Calculated properties

| Compound | Space group | System | Functional | Remark | Result | measured |
|---|---|---|---|---|---|---|
| NiCu₂ | I4/mmm | -0.8% (001) biaxial strain | GGA-PBE | - | volume 11.5 Å³/atom | - |
| B₂NP | P3m1 | - | HSEsol | - | calculated band gap 1.10 eV | - |
| SiO₂ | I4/mmm | - | HSE06@PBE | - | calculated band gap 7.17 eV | SiO2 (phase not stated): band gap 9.0 eV (indirect) |
| WTaC₂ | P4/mmm | - | GGA-PBE | - | energy of formation -0.20 eV/atom | - |
| thortveitite (Sc₂Si₂O₇) | C2/m | -1% (001) biaxial strain | PET-OMAD-S (machine-learned potential) | - | energy relative to the unstrained cell 1.580 meV/atom; mean in-plane stress, positive in tension -2.266 GPa | - |
| CdS | P63mc | on the lattice of HgS | HSE | - | calculated smallest direct gap 2.042 eV | unstrained CdS (hexagonal, P63mc): band gap 2.42 eV |
| GaAlNP | P3m1 | - | GGA-PBEsol | - | energy of formation -0.54 eV/atom | - |
| Ba₂ZrSnO₆ | Fm3̄m | under +2.4% shear between [001] and [110] | r²SCAN | - | static permittivity 24.4 | - |
| HfZr2TiO8 | Pm | - | GLLB-SC | doubtful | hole mass (harmonic mean over directions) 1.927 m_e | - |
| CaMg₂Sb₂ | P3̄m1 | - | GGA-PBEsol | - | lowest optical phonon at the zone centre (negative if imaginary) 77.53 cm⁻¹ | - |
| Ba3HfSn2O9 | P4/mmm | - | LDA | doubtful: it includes the strain energy of another functional's geometry | energy of formation -3.02 eV/atom | - |
| B2 TiRu | - | - | GGA-PBEsol | without LO-TO splitting | top optical phonon 231 cm-1 | - |
| AlN | P6₃/mmc | NiAs-type input structure | GGA-PBE | - | calculated smallest direct gap 4.873 eV | AlN (F-43m): smallest direct gap 5.93 eV (film, spectroscopic ellipsometry) |
| marcasite-type OsP₂ | Pnnm | uniaxial strain ∥ [010]: +1.6% | GGA-PBE | without LO-TO splitting | top optical phonon 511 cm-1 | - |
| TaW₂Mo | P2/m | uniaxial strain ∥ [010]: +1% | GGA-PBEsol | - | longest distance from Mo to its first shell of neighbours 2.756 Å; mean transverse strain -0.304 % | - |
| TiPd₂NiSi₄ | Pm | - | GGA-PBEsol | - | density of states within about 0.4 eV of the Fermi level 0.440 states/eV per atom | - |
| Ag4SnSe2S2 | P-421m | - | LDA | - | energy of formation -0.04 eV/atom | - |
| Mg₄MnO₅ | I4/mmm | (001) biaxial strain, ε∥ = +2%, ε⊥ = 0 | GGA-PBEsol | - | density of states within about 0.2 eV of the Fermi level 0.045 states/eV per atom; spin polarisation near the Fermi level 26.20 %; largest spin moment on one atom 4.315 μB; energy relative to the unstrained cell 7.609 meV/atom; mean in-plane stress, positive in tension 6.388 GPa | - |
| CSi₅ | P3m1 | - | GGA-PBEsol | - | volume 16.6 Å³/atom | - |
| BaSrTi₂O₆ | Fm3̄m | - | HSE | doubtful: it includes the strain energy of another functional's geometry | energy relative to the Pmm2 order 12.81 meV/atom | - |
| Co₂RuAl | Fm3̄m | - | LAK | - | net moment 1.22 μB/atom | - |
| tetragonal HfO₂ | - | +1% (001) biaxial strain | PET-OMAD-S (machine-learned potential) | - | volume 11.0 Å³/atom | unstrained HfO2 (P21/c): volume 11.53 Å³/atom (diffraction) |
| ordered Sb₂S₁.₅Se₁.₅ | - | isolated sheet, both in-plane lattice constants changed by +2% | GGA-PBE | - | calculated band gap 0.90 eV | - |
| VMoC2 | P4/mmm | - | GGA-PBE | - | energy of formation -0.19 eV/atom | - |